Calculated properties

We ran DFT-LDA on zinc blende ZnS and found that its shear modulus (Hill average) is 35.22 GPa, its Young's modulus (Hill average) is 92.80 GPa, its elastic constant C11 is 113.9 GPa, its elastic constant C12 is 70.06 GPa, its elastic constant C44 is 48.38 GPa and its Poisson's ratio (Hill average) is 0.317. Experimentally, it has a shear modulus of 31.5 GPa (cubic), a Young's modulus of 87.6 GPa, a C11 of 107.9 GPa (cubic, single crystal, 298 K), a C12 of 65 GPa (sphalerite, single crystal, 298 K), a C44 of 46.13 GPa (cubic, single crystal, 298 K, constant E) and a Poisson's ratio of 0.29 (sphalerite, CVD material).
When Zr₄SeS₃ [I4mm] is calculated with MACE-MPA-0 (machine-learned potential), the shear modulus (Hill average) is 50.59 GPa, the Young's modulus (Hill average) is 127.8 GPa, the highest zone-centre vibration of the computed cell is 257.5 cm⁻¹, the energy of mixing from ZrS and ZrSe in the P4/nmm structure is 19.49 meV/atom, the Poisson's ratio (Hill average) is 0.264 and the longitudinal speed of sound in a polycrystal is 5.164 km/s.
When Hg₃CdSe₂Te₂ [R3m] is calculated with GGA-PBEsol, the shear modulus (Hill average) is 13.91 GPa, the Young's modulus (Hill average) is 37.89 GPa, the elastic constant C11 is 69.16 GPa, the elastic constant C12 is 36.71 GPa, the elastic constant C13 is 31.74 GPa and the elastic constant C33 is 73.19 GPa.
When TaWN [P3m1] is calculated with PET-OMAD-S (machine-learned potential), the shear modulus (Hill average) is 86.79 GPa, the Young's modulus (Hill average) is 237.6 GPa, the elastic constant C11 is 398.2 GPa, the elastic constant C12 is 211.6 GPa, the elastic constant C13 is 271.3 GPa and the elastic constant C33 is 435.8 GPa.
We ran PET-OMat-S+D3(BJ) (machine-learned potential) on Ta₂FeS₆ [Cm] and found that its shear modulus (Hill average) is 34.28 GPa, its Young's modulus (Hill average) is 86.35 GPa and its Poisson's ratio (Hill average) is 0.260.
When SnGe2SiSe8 [P2] is calculated with r²SCAN, the shear modulus (Hill average) is 12.45 GPa, the Young's modulus (Hill average) is 30.72 GPa, the Poisson's ratio (Hill average) is 0.234, the longitudinal speed of sound in a polycrystal is 2.845 km/s, the transverse speed of sound in a polycrystal is 1.677 km/s and the elastic Debye temperature is 180.3 K.
When BiSrLi [P4/nmm] is calculated with PET-MAD-S 1.6 (machine-learned potential), the shear modulus (Hill average) is 25.08 GPa, the Young's modulus (Hill average) is 58.00 GPa, the elastic constant C11 is 62.35 GPa, the elastic constant C12 is 10.33 GPa, the elastic constant C13 is 17.56 GPa and the elastic constant C33 is 40.26 GPa.
We ran MACE-MPA-0 (machine-learned potential) on Ag₃AuZn [Cm] and found that its shear modulus (Hill average) is 19.52 GPa, its Young's modulus (Hill average) is 54.54 GPa, its highest zone-centre vibration of the computed cell is 146.6 cm⁻¹, its Poisson's ratio (Hill average) is 0.397, its longitudinal speed of sound in a polycrystal is 3.193 km/s and its transverse speed of sound in a polycrystal is 1.319 km/s.
When Pb₃S₂Se [Immm] is calculated with PET-OMat-S (machine-learned potential), the shear modulus (Hill average) is 24.15 GPa, the Young's modulus (Hill average) is 62.39 GPa, the Poisson's ratio (Hill average) is 0.291, the longitudinal speed of sound in a polycrystal is 3.299 km/s, the transverse speed of sound in a polycrystal is 1.790 km/s and the elastic Debye temperature is 195.6 K.
We ran PET-OMAD-S (machine-learned potential) on Sn₂In₄Ag₂AuCu₃ [Fmm2] and found that its shear modulus (Hill average) is 19.01 GPa, its Young's modulus (Hill average) is 52.62 GPa, its highest zone-centre vibration of the computed cell is 188.5 cm⁻¹, its energy of mixing from Au2AgIn2Sn and Cu2AgIn2Sn in the P-4m2 structure is 2.949 meV/atom, its Poisson's ratio (Hill average) is 0.384 and its longitudinal speed of sound in a polycrystal is 3.377 km/s.
When Au3CuGa2 [Pmmn] is calculated with PET-MAD-S 1.6 (machine-learned potential), the shear modulus (Hill average) is 18.09 GPa, the Young's modulus (Hill average) is 51.12 GPa, the Poisson's ratio (Hill average) is 0.413, the longitudinal speed of sound in a polycrystal is 3.013 km/s, the transverse speed of sound in a polycrystal is 1.160 km/s and the elastic Debye temperature is 154.3 K.
We ran PET-MAD-S 1.6 (machine-learned potential) on Pd₅Ir [P6̄m2] and found that its shear modulus (Hill average) is 55.89 GPa, its Young's modulus (Hill average) is 152.7 GPa, its elastic constant C11 is 288.0 GPa, its elastic constant C12 is 164.5 GPa, its elastic constant C13 is 129.6 GPa and its elastic constant C33 is 293.8 GPa.
We ran PET-MAD-S 1.6 (machine-learned potential) on GaTa₄C₃ [P6₃/mmc] and found that its shear modulus (Hill average) is 99.89 GPa, its Young's modulus (Hill average) is 256.5 GPa, its elastic constant C11 is 293.9 GPa, its elastic constant C12 is 124.5 GPa, its elastic constant C13 is 158.9 GPa and its elastic constant C33 is 314.8 GPa.
When MgBaSi [Pnma] is calculated with GGA-PBEsol, the shear modulus (Hill average) is 25.93 GPa, the Young's modulus (Hill average) is 63.58 GPa, the Poisson's ratio (Hill average) is 0.226, the longitudinal speed of sound in a polycrystal is 4.314 km/s, the transverse speed of sound in a polycrystal is 2.566 km/s and the elastic Debye temperature is 283.1 K.
When Cd₃Se₂Te [I4̄m2] is calculated with Stillinger-Weber (force field), the shear modulus (Hill average) is 25.98 GPa, the Young's modulus (Hill average) is 66.20 GPa, the elastic constant C11 is 83.40 GPa, the elastic constant C12 is 26.17 GPa, the elastic constant C13 is 35.61 GPa and the elastic constant C33 is 78.00 GPa.
We ran GGA-PBEsol on Zn₂CdMgO₄ [I4̄m2] and found that its shear modulus (Hill average) is 68.84 GPa, its Young's modulus (Hill average) is 181.3 GPa, its elastic constant C11 is 231.9 GPa, its elastic constant C12 is 116.4 GPa and its elastic constant C13 is 132.1 GPa.
When Ga₆As₅N [P31m] is calculated with PET-MAD-S 1.6 (machine-learned potential), the shear modulus (Hill average) is 47.02 GPa, the Young's modulus (Hill average) is 116.9 GPa, the highest zone-centre vibration of the computed cell is 513.0 cm⁻¹, the energy of mixing from GaN and GaAs in the P63mc structure is 101.7 meV/atom, the Poisson's ratio (Hill average) is 0.243 and the Vickers hardness (empirical estimate) is 7.101 GPa.
We ran MACE-MPA-0 (machine-learned potential) on Sc5SbAs3S [Imm2] and found that its shear modulus (Hill average) is 52.54 GPa, its Young's modulus (Hill average) is 128.6 GPa, its highest zone-centre vibration of the computed cell is 282.4 cm⁻¹, its energy of mixing from Sc5As4S and Sc5Sb4S in the Immm structure is 23.42 meV/atom, its Poisson's ratio (Hill average) is 0.224 and its longitudinal speed of sound in a polycrystal is 5.580 km/s.
We ran SevenNet-l3i5 (machine-learned potential) on AlHf₆As₂ [P6̄2m] and found that its shear modulus (Hill average) is 33.04 GPa, its Young's modulus (Hill average) is 90.82 GPa, its elastic constant C11 is 158.9 GPa, its elastic constant C12 is 103.4 GPa, its elastic constant C13 is 107.2 GPa and its elastic constant C33 is 135.9 GPa.
We ran Stillinger-Weber (force field) on HgS [Cmc21] and found that its shear modulus (Hill average) is 24.23 GPa, its Young's modulus (Hill average) is 65.04 GPa, its Poisson's ratio (Hill average) is 0.342, its longitudinal speed of sound in a polycrystal is 3.623 km/s, its transverse speed of sound in a polycrystal is 1.775 km/s and its elastic Debye temperature is 202.7 K. In the lab, HgS (cinnabar, P3121) shows a longitudinal speed of sound of 2.4 km/s and a transverse speed of sound of 1.27 km/s. In the lab, HgS (phase not stated) shows a Debye temperature of 152 K (calorimetric, extrapolated to 0 K).
When Ga₂Nb₃Ti [Cmmm] is calculated with PET-OMAD-S (machine-learned potential), the shear modulus (Hill average) is 51.28 GPa, the Young's modulus (Hill average) is 137.3 GPa, the Poisson's ratio (Hill average) is 0.339, the longitudinal speed of sound in a polycrystal is 5.161 km/s, the transverse speed of sound in a polycrystal is 2.550 km/s and the elastic Debye temperature is 335.7 K.
When LaAuSi [P63/mmc] is calculated with PET-OMAD-S (machine-learned potential), the shear modulus (Hill average) is 44.24 GPa, the Young's modulus (Hill average) is 113.4 GPa, the elastic constant C11 is 173.6 GPa, the elastic constant C12 is 78.93 GPa, the elastic constant C13 is 49.21 GPa and the elastic constant C33 is 109.1 GPa.
We ran PET-OMat-S (machine-learned potential) on Pd₄Sr₂P₃ [I4̄m2] and found that its shear modulus (Hill average) is 36.36 GPa, its Young's modulus (Hill average) is 96.61 GPa, its elastic constant C11 is 140.6 GPa, its elastic constant C12 is 62.03 GPa, its elastic constant C13 is 70.86 GPa and its elastic constant C33 is 159.9 GPa.
When Pt₄Pd₂Y₂Si [C2/m] is calculated with PET-MAD-S 1.6 (machine-learned potential), the shear modulus (Hill average) is 46.25 GPa, the Young's modulus (Hill average) is 126.0 GPa, the highest zone-centre vibration of the computed cell is 453.9 cm⁻¹, the Poisson's ratio (Hill average) is 0.362, the longitudinal speed of sound in a polycrystal is 4.134 km/s and the transverse speed of sound in a polycrystal is 1.922 km/s.